Computed values

LDA run on Al2GaAs3 [I-4m2], (100) face, 10.0 Å thick film finished: calculated energy band gap = 0.74 eV
revPBE run on roquesite (InCuS2), (110) face, 3.9 Å thick film finished: calculated energy band gap = 1.32 eV; vs measured: bulk InCuS2 (chalcopyrite, I-42d): band gap 1.53 eV (single crystal, 300 K, spectroscopic ellipsometry)
HSE06@PBE run on SnSSe [P2_1/m] finished: calculated energy band gap = 1.43 eV; vs measured: SnSSe (alloy, P-3m1): band gap 1.59 eV (nanostructure, diffuse reflectance)
HSE06@PBE run on SnSi3 [Pmn2_1], (100) face, 10.1 Å film with H-terminated surfaces finished: calculated energy band gap = 1.57 eV
HSE06@PBE run on Bi2Te2Se [P2/m] finished: calculated energy band gap = 0.64 eV; vs measured: Bi2Te2Se (R-3m): band gap 0.3 eV
HSE06@PBE run on α-Ga2O3 [R-3c], (0001) face, 11.2 Å thick film finished: calculated energy band gap = 4.48 eV; vs measured: bulk Ga2O3 (α, corundum, R-3c): band gap 5.1 eV
PBE run on ZrSnSi2O8 [Immm] finished: calculated energy band gap = 2.19 eV
r2SCAN run on cotunnite SrF2 finished: calculated energy band gap = 8.23 eV
PBE+D3(BJ) run on Bi3SbTe6 [Cm], 2D sheet, number of layers: 1 finished: calculated energy band gap = 0.93 eV
HSE06 run on CdSbS2Cl [Pnma], (001) surface, 6.4 Å film finished: calculated energy band gap = 2.03 eV
HSE06@PBE run on CdTe, (110) face, 9.2 Å thick film finished: calculated energy band gap = 2.14 eV; vs measured: bulk CdTe (zinc blende, F-43m): band gap 1.5 eV
r2SCAN run on GeSb2Se4 [R-3m], (10-11) face, 3.5 Å thick film finished: calculated energy band gap = 0.00 eV
PBEsol run on CrZrCN [P3m1], (11-20) face, 6.0 Å thick film finished: calculated energy band gap = 0.00 eV
PBEsol run on alpha-Co, (10-10) face, 6.5 Å thick film finished: calculated energy band gap = 0.00 eV; vs measured: bulk Co (P63/mmc): band gap 0 eV (a metal, no gap)
BLYP run on Al3PN2 [Cmc2_1] finished: calculated energy band gap = 2.72 eV
LDA run on cubic ZrBaO3 finished: calculated energy band gap = 3.08 eV; vs measured: band gap 5.3 eV (cubic perovskite)